formula, space group, system, functional, remark, result, experiment
AuCuGa2Te2Se2, C2, -, PET-MAD-S 1.6+D3(BJ) (machine-learned potential), -, transverse sound velocity vt of the polycrystalline aggregate 1.704 km s⁻¹; Debye characteristic temperature from elastic data 194.3 K, -
Cd2Pb3S3Se2, Imm2, -, HSEsol, -, calculated min. direct gap 1.438 eV; hole conductivity effective mass (directional harmonic mean) 1.581 m_0, -
InGaSb2, Pmc2_1, -, PET-MAD-S 1.6 (machine-learned potential), -, lowest zone-center optical phonon frequency (negative if imaginary) 37.72 cm^-1; average lattice thermal conductivity at 300 K 11.35 W/mK; Tr(κL)/3 at 300 K with zero isotopic mass variance 11.43 W/mK, "Ga0.5In0.5Sb (alloy, F-43m): thermal conductivity 0.053 W/(cm K), or 5.3 W/(m K) (polycrystal, 300 K)"
Sr4PtAu, P-1, -, MACE-MPA-0 (machine-learned potential), -, mean atomic volume 41.5 Å³/atom, -
SbSI, P3m1, -, r2SCAN+D3(BJ), -, mean atomic volume 30.8 Å³/atom, SbSI (Pnma): volume 29.49 Å³/atom (diffraction)
HgZn4Te5, R3m, -1.5% uniaxial strain along [1-100], hybrid DFT (HSE06), -, mean atomic volume 30.0 Å³/atom, -
Ca4N2Se, Cmcm, -, DFT-PBEsol, -, electron effective mass 0.34 m_0, -
AgCuAl2O4, P-6m2, -2.4% biaxial strain in the (0001) plane, LDA+U, -, strain energy per atom 14.98 meV/atom; ⟨σ∥⟩ (tension positive) -10.38 GPa, -
TiAg, Pmma, -, rMS-RPBEl, -, net magnetization 0.66 μB per atom, -
InAlPAs, Pmm2, -, DFT (r2SCAN), -, lowest zone-center optical phonon frequency (negative if imaginary) 85.57 cm^-1; average lattice thermal conductivity at 300 K 30.65 W/mK; Tr(κL)/3 at 300 K with zero isotopic mass variance 30.75 W/mK, -
Al3PNSb, P3m1, -, DFT (r2SCAN), without LO-TO splitting, highest-frequency Γ mode without LO–TO splitting 725 cm^-1, -
InAl2P2As, Imm2, -, WC, -, calculated min. direct gap 1.130 eV, -